Task: estimate the PBEsol result for ordered Al<sub>0.5</sub>Ga<sub>0.5</sub>As (space group P-4m2) ((001) plane strained biaxially by +1.6%) (remark: doubtful).
Answer: mean electronic dielectric constant ε<sub>∞</sub> 12.05 and polarization-averaged long-wavelength refractive index 3.472

Q: What does MACE-MPA-0 (machine-learned potential) give for Sc2YN3 (space group P-3m1)?
A: The atomic volume is 12.6 Å3/atom.

In the lab, unstrained Ta2Si (tetragonal, I4/mcm) shows c = 5.039 Å and a density of 13.54 g/cm³ (X-ray density).
Task: estimate the PBEsol result for tantalum silicide (Ta<sub>2</sub>Si) (space group I4/mcm) ((100) plane strained biaxially by -1.5%).
Answer: cell length c 4.962 angstrom, crystal density 13.85 g/cm3, mean NN distance 2.567 angstrom, shortest Si–X distance (X in the first shell) 2.481 angstrom, distance from Si to its farthest first-shell neighbor 2.616 angstrom and strain component in the direction normal to (100) 1.455 %

As measured, unstrained CoPd (alloy, Fm-3m) has a saturation moment per atom of 1.165 μB (magnetic induction).
Q: What does AM05 give for CoPd (space group P3m1) (+1.5% uniaxial strain along [1-100])?
A: The magnetization M is 1.07 μ_B/atom.